First-principles data

r2SCAN meta-GGA predicts that tetragonal SnHg3S4 in I-42m has a volume of 27.9 Å³ per atom.
DFT (PBEsol) gives orthorhombic W3CrB4 in Imm2 a volume of 9.8 Å³ per atom.
DFT (PBEsol) predicts that tetragonal Hf2Pt2AlBi in I-42d has a volume of 20.7 Å³ per atom.
r2SCAN+D3(BJ) gives monoclinic TiSnSe4 in P2/c a volume of 24.5 Å³ per atom.
PET-OMAD-S+D3(BJ) (machine-learned potential) gives monoclinic AgAuSnS2Te in Cc a volume of 24.3 Å³ per atom.
r2SCAN meta-GGA gives monoclinic Ti3GaAl2 in C2/m a volume of 15.8 Å³ per atom.
HSE06 hybrid DFT gives tetragonal Ba3Lu2O6 in I4/mmm a volume of 18.0 Å³ per atom.
PET-OMat-S (machine-learned potential) gives tetragonal Ti8Mn2Co3Rh3 in I4/mmm a volume of 13.9 Å³ per atom.
DFT (PBEsol) predicts that trigonal Ni2AuCuSn4 in P-3m1 has a volume of 18.3 Å³ per atom.
DFT (PBEsol) predicts that tetragonal Al2BP2As in I-4m2 has a volume of 18.0 Å³ per atom.
r2SCAN meta-GGA gives Mg2Pd2In3 in C2/m a volume of 20.3 Å³ per atom.
DFT (PBEsol) predicts that tetragonal SrScPt2Zn in I-4m2 has a volume of 20.7 Å³ per atom.
HSEsol gives hexagonal Ti4Cu3 in P6/mmm a volume of 14.2 Å³ per atom.
DFT (PBEsol) predicts that orthorhombic HfO2 (hafnium oxide) in Pmn2_1 has a volume of 11.1 Å³ per atom. Experiment gives HfO2 (P21/c) a volume of 11.53 Å³/atom (diffraction).
DFT (PBEsol) predicts that monoclinic Cr8C5P3 in C2 has a volume of 9.3 Å³ per atom.
HSE03 predicts that rhombohedral Sr2RuGa in R3m has a volume of 33.0 Å³ per atom.
MACE-MPA-0 (machine-learned potential) gives tetragonal Rh4NiPdZn6 in I4/mmm a volume of 13.7 Å³ per atom.
r2SCAN meta-GGA predicts that trigonal InBSb2 in P3m1 has a volume of 26.1 Å³ per atom.
DFT (PBEsol) gives ZrVNi4Ga2 in P4/mmm a volume of 12.8 Å³ per atom.
r2SCAN meta-GGA gives orthorhombic ZnTeO3 (zinc tellurite) in Pnma a volume of 12.2 Å³ per atom. Experiment gives ZnTeO3 (Pbca) a volume of 14.46 Å³/atom (diffraction).
r2SCAN meta-GGA predicts that orthorhombic In4Au8Bi3Sb in Fmm2 has a volume of 24.0 Å³ per atom.
SevenNet-l3i5 (machine-learned potential) gives orthorhombic K2CuVS4 in Fddd a volume of 25.6 Å³ per atom.
r2SCAN meta-GGA predicts that Ag3AsO4 in P-43n has a volume of 14.5 Å³ per atom. When it is measured, the volume is 14.31 Å³/atom (diffraction).
MEAM (force field) predicts that tetragonal TiCo8 in I4/mmm has a volume of 11.3 Å³ per atom.